With DFT-PBE, we obtain for ScGaTa2O8 (Imm2) a calculated bandgap energy of 2.38 eV.
Calculations on Ag₆STeCl₂ (#5) with PBE+D3(BJ) yield a calculated bandgap energy of 0.50 eV.
With rSCAN, we obtain for Ge₄SSe₃ (#6) (+2.4% (001) biaxial strain) a calculated bandgap energy of 1.20 eV. Experimentally, GeS0.25Se0.75 (alloy, Pnma) has a band gap of 1.27 eV (nanostructure, diffuse reflectance).
Calculations on Pb₃SnHf₂O₉ (#123) with PBEsol0 yield a calculated bandgap energy of 4.18 eV.